First-principles data

Formula & Space group & Theory & Result & expt. \\
\hline
Ca3Ga3TaSi2O14 & P321 & revPBE+D3 & lattice constant a 8.132 Å; lattice constant c 5.003 Å & a = 8.112, c = 4.986 Å (diffraction) \\
rhombohedral bismuth & No. 166 & vdW-DF2 & lattice constant a 4.711 Å; lattice constant c 13.163 Å & a = 4.55 Å (hexagonal axes) \\
perovskite YTiO3 & Pnma & r2SCAN & lattice constant a 5.709 Å; lattice constant b 7.596 Å; lattice constant c 5.308 Å & a = 5.692, b = 7.623, c = 5.343 Å (290 K, X-ray diffraction, on the paper's own axes) \\
Li$_2$MoO$_3$(TeO$_3$) & No. 14 & vdW-DF2 & lattice constant a 5.484 Å; lattice constant b 13.572 Å; lattice constant c 8.599 Å; cell angle β 124.67 degrees & - \\